{"compound": "ZrNiP₂", "space_group": "P4/nmm", "system": "r2SCAN structure", "method": "hybrid DFT (HSE06)", "ballistic conductance per unit area across the (001) plane [×10¹⁵ S/m²]": 0.222, "ballistic conductance per unit area across the (100) plane [×10¹⁵ S/m²]": 0.490, "ballistic conductance per unit area across the (110) plane [×10¹⁵ S/m²]": 0.457, "ballistic conductance per unit area across the (101) plane [×10¹⁵ S/m²]": 0.463, "ballistic conductance per unit area across the (111) plane [×10¹⁵ S/m²]": 0.445}
{"compound": "Pt3Ga7", "space_group": "Im-3m", "system": "r2SCAN structure", "method": "HSE06 + Boltzmann transport with a constant mean free path", "remark": "not checked against measurements", "transverse ordinary magnetoresistance Δρ/ρ0 (three-axis mean, B × mean free path = 100 T·nm) [%]": 3.8, "transverse ordinary magnetoresistance Δρ/ρ0 (three-axis mean, B × mean free path = 1000 T·nm) [%]": 64, "longitudinal orbital magnetoresistance Δρ/ρ at Bℓ = 100 T nm, averaged over three axes [%]": 2.3, "longitudinal orbital magnetoresistance Δρ/ρ at Bℓ = 1000 T nm, averaged over three axes [%]": 35}
{"compound": "NH₂O⁻-mediated Si–O bond scission in the SiO₂ model cluster Si(OSiH₃)(OH)₂-OSiH₃ in water", "system": "3 further explicit waters, etchant at 1 mol/L, associative path", "method": "r2SCAN-D4/SMD//B3LYP-D4", "remark": "this method missed its lab check", "complexation free energy at 25 °C (reactant complex minus separated reactants) [kJ/mol]": -31.9, "relative Gibbs energy of TS1 (Si-O formation, 25 °C, separated reactants taken as zero) [kJ/mol]": 16.9, "G(adduct intermediate) − G(separated reactants) at 25 °C [kJ/mol]": -4.3, "Gibbs free energy of TS2 (Si–O bond cleavage) relative to the separated reactants at 25 °C [kJ/mol]": 30.2, "product-complex free energy at 25 °C, referenced to the free reactants [kJ/mol]": -20.4}
{"compound": "Mo substituting for Si at the coincidence interface of tetragonal MoSi2(110) with bcc Ta(110)", "system": "one antisite atom per 1.06 nm², matched at 3:7 surface cells, rotated by 24.7°, Ta strained by 1.4% and -3.1%", "method": "DFT-PBEsol", "remark": "the same calculation in r2SCAN missed its lab check; an idealized interface, with no sites tried inside the Ta; the conductor would break within itself first", "Rice–Wang ΔW_sep per antisite atom, antisite on the MoSi₂ fracture surface (negative = embrittling) [eV]": -0.83}
{"compound": "amorphous InGaZnO4 of low density (5.24 g/cm³)", "system": "Ga atom (bonded to 4 O; 2.53 Å from the defect) at an O vacancy (charge +2; the missing O was bonded to 2 Ga and 2 Zn; nearest metals Zn at 1.8 Å, Zn at 2.5 Å, Ga at 2.5 Å, Ga at 2.6 Å and Zn at 3.5 Å)", "method": "LAK on r2SCAN geometries", "remark": "such values missed their lab check; a learned potential made the glass; includes a lasting rearrangement of the glass", "⁷¹Ga quadrupolar coupling constant C_Q [MHz]": -22.9}
{"compound": "the gas-phase dissociation MoH2Cl3⁺ (rearranged) → MoH2Cl2⁺ (rearranged) + Cl", "method": "ωB97M-V//ωB97X-D3(BJ)", "remark": "not checked against measurements; a ground state's spin is unsure", "dissociation energy at 0 K [eV]": 3.50}
{"compound": "formation of the IrO₂Cl⁺/Cl⁻ ion pair in electron collisions with free IrO₂Cl₂ molecules", "method": "CCSD(T)//ωB97X-D3(BJ)", "remark": "not checked against measurements; some of this molecule's thresholds have a large triples correction", "reaction threshold energy from thermochemistry at 0 K [eV]": 8.00}
{"compound": "clean Pt(111) surface", "system": "reaction HfCpCl3 → Hf(C5H5)Cl2* + Cl* (HfCpCl3 = trichloro(cyclopentadienyl)hafnium), 1.07 nm² cell", "method": "r2SCAN+rVV10", "remark": "its electronic state is in doubt", "Hf–Cl separation at the saddle point for the bond that breaks [Å]": 3.42, "lower bound on the magnitude of the imaginary vibrational frequency at the transition state [1/cm]": 62}
{"compound": "amorphous indium gallium zinc oxide with an atomic ratio of In:Ga:Zn = 2:1:2", "system": "O atom (bonded to 2 In, 1 Ga and 1 Zn at 1.93 to 2.28 Å), defect-free, quenched sample 2", "method": "DFT (r2SCAN)", "remark": "such values missed their lab check; a learned potential made the glass; the sign means little, as η is near 1", "¹⁷O quadrupole coupling C_Q (eQV_zz/h) [MHz]": -2.28, "quadrupolar asymmetry parameter ηQ": 0.90}
{"compound": "Al", "system": "platinum-vacancy complex, in the lowest form on its migration path", "method": "DFT-PBEsol", "remark": "this method missed its lab check", "relaxation volume ΔV_rel [Å3]": -11.7}
{"compound": "BN", "space_group": "F-43m", "system": "Ru on B's site, charge +1, no free-carrier scattering", "method": "PBEsol (partly with r2SCAN force constants) + T-matrix and Boltzmann transport", "remark": "the same calculation in r2SCAN missed its lab check on dopants that give free carriers; the defect's scattering is probably a little low; from a small supercell, whose images affect the defect strongly", "kL (300 K, defect conc. 1e17 cm⁻³) [W m⁻¹ K⁻¹]": 862, "phonon thermal conductivity at 300 K and a defect density of 1 × 10¹⁸ cm⁻³ [W m⁻¹ K⁻¹]": 828, "κph (T = 300 K, n_def = 1 × 10¹⁹ cm⁻³) [W m⁻¹ K⁻¹]": 699, "κ_latt(300 K) at a defect concentration of 1×10²⁰ cm⁻³ [W m⁻¹ K⁻¹]": 354, "lattice thermal conductivity at 300 K for a defect concentration of 1 × 10²¹ cm⁻³ [W m⁻¹ K⁻¹]": 90.9}
{"compound": "Mo(110) with half a monolayer of O adsorbed at three-fold hollows in a (2×1) pattern", "system": "O atom (bonded to H and O, and to Mo of the surface; donating an H bond to O) of intact adsorbed H2O2, coverage 0.89 per nm²", "method": "PBEsol ΔSCF on r2SCAN+rVV10 geometries", "remark": "at best metastable, as a reacted form is lower", "oxygen 1s electron binding energy below the Fermi level after calibration against a single experimental peak [eV]": 533.09}
{"compound": "(101) face of alpha-cristobalite SiO₂ carrying 4.9 hydroxyls per square nanometre as single silanols", "system": "Hf atom (in C6H21HfN3O4Ta; bonded to 3 N and O) of the adsorbed product of the step Ta-O-H* + Hf(NMe2)4 → Ta-O-Hf(NMe2)3* + HNMe2 (earlier: TaCl5 binds at O-H and loses Cl as HCl, then H2O replaces the grafted group's Cl with OH, releasing HCl (four times)), coverage 0.61 per nm²", "method": "PBEsol ΔSCF on r2SCAN+rVV10 geometries", "remark": "not checked against measurements; the product may have lower forms; less sure for a transition metal in a compound", "Hf 4f7/2 CLS (reference: Hf bonded to 4 N in gas-phase TDMAHf) [eV]": 0.39}
{"compound": "Ga-doped anatase TiO₂ with 1 Ga on the Ti sublattice and 1 H at interstitial sites per 8 f.u.", "system": "lowest arrangement found, stress-free, space group P1, the ideal anatase cell's axes a ≤ b", "method": "DFT-PBEsol", "remark": "not checked against measurements", "lattice parameter a [Å]": 3.759, "cell parameter along the b axis [Å]": 3.769, "unit-cell edge length c [Å]": 9.632, "V per formula unit [Å3]": 34.11, "largest cell-angle deviation Δθ_max from 90° [deg]": 0.4}
{"compound": "SiO₂ layer on Si(110)", "system": "Si dangling bond (backed by three Si, a centre of the Pb family) near the interface, 0.7 Å into the Si from interface 2, total charge 0, reaction: Si• + H2O → Si-OH + H", "method": "HISS", "remark": "one path at one site in one model; the bonds that change differ from those named; the released atom ends up bonded, not free; not checked against measurements", "ΔETS vs. DB⁰ + H₂O(g) [eV]": 1.38}
{"compound": "gaseous GaCl3(thf)", "system": "name: trichloro(tetrahydrofuran)gallium", "method": "ωB97M-V without VV10//ωB97X-D3(BJ)", "dipole moment [D]": 6.75}
{"compound": "F-terminated α-Al₂O₃(0001) (10.2 F/nm²)", "system": "reaction Al* + 3 F* + pyridine(g) → Al vacancy + AlF3(py)(g) (py = pyridine) at a top Al atom (originally bonded to 3 F and 3 O), in a rebuilt form of the surface, 1.37 nm² cell", "method": "HSE06-D3(BJ)//r2SCAN+rVV10", "remark": "not checked against measurements; the starting site has a lower form; the surface has many rebuilt forms, and lower ones may exist", "overall reaction energy per atom removed [eV]": 2.60}
{"compound": "ferroelectric o-phase (Pca21) Hf₀.₅Zr₀.₅O₂ (001) layer between two grounded Mo (110) contacts", "system": "8 cation planes thick, ordered alloy, bcc Mo strained to fit the film, abrupt single-domain model, polarization counted from cubic fluorite, polarized from bottom to top, with one O vacancy between cation planes 2 and 3 from the bottom, on a site that is fourfold in the bulk, one per 79 Å², neutral cell, planes counted from the interface that the polarization points away from", "method": "r2SCAN+rVV10", "remark": "not checked against measurements", "defect-induced Δ(E_band − EF) in cation plane 1 [eV]": 0.00, "defect-induced Δ(E_band − EF) in cation plane 2 [eV]": 0.09, "defect-induced Δ(E_band − EF) in cation plane 3 [eV]": 0.10, "defect-induced Δ(E_band − EF) in cation plane 4 [eV]": 0.02, "defect-induced Δ(E_band − EF) in cation plane 5 [eV]": 0.02, "defect-induced Δ(E_band − EF) in cation plane 6 [eV]": 0.01}
{"compound": "gaseous SF4Br⁻", "system": "singlet, anion of: bromotetrafluorosulfur", "method": "ωB97X-D3(BJ)", "shortest center-to-ligand S-F distance [Å]": 1.569, "longest centre–ligand distance r_max(S–F) [Å]": 1.693, "interatomic distance d(S-Br) [Å]": 2.736, "θ_min(Br–S–F) [deg]": 84, "largest angle subtended at S by Br and F [deg]": 177, "smallest ∠(F–S–F) [deg]": 87}
{"compound": "an O vacancy with 2 N in place of 2 O beside it near the interface of amorphous SiO2 on amorphous InGaZnO4", "system": "1.2 Å into the amorphous InGaZnO4 from interface 2", "method": "DFT (r2SCAN)", "remark": "one site in one model; shallow levels aren't counted", "most stable defect charge state with the Fermi energy at the amorphous InGaZnO₄ valence-band edge [e]": 1, "stable charge state at the CBM of amorphous InGaZnO₄ [e]": 0.00}
{"compound": "gas-phase reaction Co(tmeda)Cl2 → Co(CH3N(CH2)CH2CH2N(CH3)CH3)Cl + HCl", "system": "tmeda: tetramethylethylenediamine", "method": "ωB97M(2)//ωB97M-V", "remark": "the same calculation in ωB97M-V missed its lab check on main-group barriers; the saddle lies below the separated products; a bond opens before this saddle, over an unknown barrier", "enthalpy of activation at 298 K for a single step [kJ/mol]": 232.7}
{"compound": "polar orthorhombic (Pca21) Hf₀.₅Zr₀.₅O₂ with Ca on 3.12% of the cation sites and compensating vacancies on 1.56% of the O sites", "system": "(111) film at -2% biaxial strain, one quasi-random Zr16Hf15CaO63 cell", "method": "r2SCAN+rVV10", "crystallographic density [g/cm3]": 8.167, "effective polar phonon frequency [1/cm]": 314}
{"compound": "amorphous indium gallium zinc oxide with an atomic ratio of In:Ga:Zn = 4:1:1", "system": "O atom (neighbours Ga at 1.94 Å (which has 4 O), Ga at 1.98 Å (3 O), In at 2.23 Å (6 O), In at 2.41 Å (5 O); 1.71 Å from the defect) at an O vacancy (charge 0; the missing O was bonded to 1 In and 2 Ga; nearest metals Ga at 1.4 Å, In at 1.9 Å, Ga at 2.0 Å, In at 3.5 Å and In at 3.6 Å), 1 eV broadening, energy scale calibrated to ZnO's measured peak", "method": "r2SCAN with a full core hole", "remark": "not checked against measurements; a learned potential made the glass", "O K-edge absorption cross section at the 1st of 2 peaks [Mb]": 1.16, "cross section at the 2nd of 2 maxima in the O K-edge NEXAFS [Mb]": 0.97}
{"compound": "gas-phase electron-impact dissociative ionization e + MnCl(CO)₅ → Mn(CO)₅⁺ + Cl + 2e", "method": "PBE0-D3(BJ)//ωB97X-D3(BJ)", "remark": "not checked against measurements", "reaction threshold energy from thermochemistry at 0 K [eV]": 10.64}
{"compound": "zinc-blende GaP", "space_group": "F-43m", "system": "Sn on P's site, charge -1", "method": "hybrid DFT (HSE06)", "radial distance R of the 4 nearest Ga atoms from Sn [Å]": 2.49, "Sn–Ga bond-stretching stiffness for each of the 4 Ga atoms closest to Sn [eV/Å²]": 9.1}
{"compound": "otherwise H-covered Si(001)-2×1", "system": "reaction Cl* + H* → HCl(g) (recombinative desorption; both atoms leave one Ge atom) with both atoms from the first of two neighbouring top atoms that aren't dimerised (GeH-Cl and GeH-H), 2.36 nm² cell", "method": "HSE06-D3(BJ)//r2SCAN+rVV10", "remark": "not checked against measurements", "energy of reaction to the separated products [eV]": 1.49, "energy change of reaction up to the adsorbed products [eV]": 1.22, "ΔE_des of the gaseous product [eV]": 0.27}
{"compound": "Ga-Zn-O in the amorphous phase (Ga:Zn at. ratio 5:1)", "system": "O atom (bonded to 2 Ga and 1 Zn; 2.65 Å from the defect) at an O vacancy holding two H (charge 0; as two H on metals; the missing O was bonded to 3 Ga; nearest metals Ga at 1.6 Å, Ga at 2.0 Å, Ga at 2.1 Å, Ga at 3.5 Å and Ga at 3.5 Å)", "method": "HSE06 on r2SCAN geometries", "remark": "such values missed their lab check; a learned potential made the glass", "¹⁷O quadrupole coupling C_Q (eQV_zz/h) [MHz]": 5.62}
{"compound": "S substituting for Si at the (111)[11̄0] Σ3 symmetric tilt grain boundary in fluorite-type NiSi₂", "system": "one solute atom per 0.88 nm²", "method": "RPBE", "remark": "not checked against measurements", "minimum segregation energy over all sites, relative to a substitutional site in bulk NiSi₂ (negative if bound) [eV]": -1.42}
{"compound": "polar orthorhombic (Pca21) Hf0.5Zr0.5O2 with Gd on 6.25% of the cation sites and compensating vacancies on 1.56% of the O sites", "system": "(001) film at -3% biaxial strain, one quasi-random Hf15Zr15Gd2O63 cell, uniform polarization reversal through the tetragonal structure", "method": "r2SCAN+rVV10", "remark": "this method missed its lab check; real films switch at far lower fields", "intrinsic coercive field from the maximum slope of the switching path, forward [MV/cm]": 11.3, "theoretical intrinsic coercivity from the steepest slope of the polarization-reversal path, backward [MV/cm]": 7.4}
{"compound": "CH₃C(C)NC* → CH₂C(C)NC* + H* on Co/Si-terminated CoSi(100)", "method": "r2SCAN+rVV10//rev-vdW-DF2", "remark": "the same calculation in rev-vdW-DF2 missed its lab check; the slab's lower magnetic state isn't used", "activation energy from the adsorbed reactant [eV]": 0.57}
{"compound": "ε-HfH₂", "space_group": "I4/mmm", "method": "rev-vdW-DF2", "remark": "not checked against measurements", "formation energy from the elements [eV atom⁻¹]": -0.50, "measured": "formation enthalpy = -142 kJ/mol, or -0.4906 eV/atom (H2 reaction calorimetry at 334 K)"}
{"compound": "gas-phase dissociative electron attachment e⁻ + MoCp2F2 → MoCp2F + F⁻", "method": "PBE0-D3(BJ)//ωB97X-D3(BJ)", "remark": "not checked against measurements", "reaction threshold energy from thermochemistry at 0 K [eV]": 0.62}